Computed values

SrTeO3 (Cc), no spin | r2SCAN | theoretical band gap: 3.94 eV
O3 Sb1 Tl1 (No. 163), start: r²SCAN | GW (G0W0@r²SCAN) | theoretical band gap: 4.17 eV
CsCl-type RhBe | PBE | theoretical band gap: 0.00 eV
K1 Se2 W1 (No. 2) | r2SCAN | theoretical band gap: 0.71 eV
copper aluminium ditelluride (CuAlTe2) (No. 122) | HSE06 | theoretical band gap: 2.22 eV; vs experiment: band gap = 2.06 eV
RbYMo2O8 (Pbcn) | HSE06 | theoretical band gap: 5.06 eV
Bi1 S2 Sb1 Te1 (No. 160) | r²SCAN+rVV10 | theoretical band gap: 0.95 eV
Hf1 K4 O4 (No. 15) | HSE06 | theoretical band gap: 4.60 eV
Ba2MgMoO6 (Fm-3m) | r2SCAN | theoretical band gap: 2.50 eV; vs experiment: band gap = 2.7 eV (powder, diffuse reflectance)
zinc-blende lithium iodide (No. 216) | r²SCAN+rVV10 | theoretical band gap: 4.96 eV; vs experiment: LiI (NaCl structure, Fm-3m): band gap = 6.1 eV
BiRhSe (P213) | HSE06 | theoretical band gap: 0.72 eV
half-Heusler VRuSb | HSE06 | theoretical band gap: 1.16 eV
Bi1 F3 Hg1 (No. 160) | optB86b-vdW | theoretical band gap: 2.57 eV
Ba1 Pb3 S4 (No. 221), start: r²SCAN | GW (G0W0@r²SCAN) | theoretical band gap: 1.28 eV
lithium hexahydridoplatinate(IV) (Li2PtH6) (No. 225) | r2SCAN | theoretical band gap: 3.33 eV
In3 O8 Sc1 Sr2 (No. 31) | r2SCAN | theoretical band gap: 3.13 eV
Cl7 Ga2 I1 (No. 5) | HSE06 | theoretical band gap: 3.06 eV
LiWN2H3 (P-6m2) | DD-r²SCANH with spin-orbit coupling | theoretical band gap: 2.44 eV
HgZn3Ge2S8 (C2) | r2SCAN | theoretical band gap: 2.45 eV
beta′-molybdic anhydride (No. 14) | r²SCAN+rVV10 | theoretical band gap: 2.10 eV; vs experiment: MoO3 (Pnma): band gap = 2.8 eV (powder, diffuse reflectance)
CsHg2ScCl6 (I-4m2) | r²SCAN+rVV10 | theoretical band gap: 2.13 eV
Si2OCl2 (C2/m) | r²SCAN+D4 | theoretical band gap: 1.09 eV
NiAs-type titanium monosulphide | r2SCAN | theoretical band gap: 0.00 eV
SiCH2Br2 (Cc) | HSE06 | theoretical band gap: 6.02 eV
Li2 O6 Te1 W1 (No. 143) | r²SCAN+rVV10 | theoretical band gap: 2.99 eV
Bi1 Mg1 Rh1 (No. 216) | r2SCAN | theoretical band gap: 0.00 eV
Cl6 Rb1 U1 (No. 148) | HSE06 | theoretical band gap: 3.73 eV
F2 O6 W1 Zr2 (No. 35) | HSE06 | theoretical band gap: 3.85 eV
Y2CH2 (No. 164) | HSE06+D3 | theoretical band gap: 0.00 eV
CsCu2InTe3 (Ama2) | HSE06 | theoretical band gap: 0.40 eV
Lu4 Nb3 O16 V1 (No. 3) | G0W0 with spin-orbit coupling | theoretical band gap: 4.25 eV
Au1 Lu1 O2 (No. 166) | an optimally tuned hybrid with spin-orbit coupling | theoretical band gap: 3.79 eV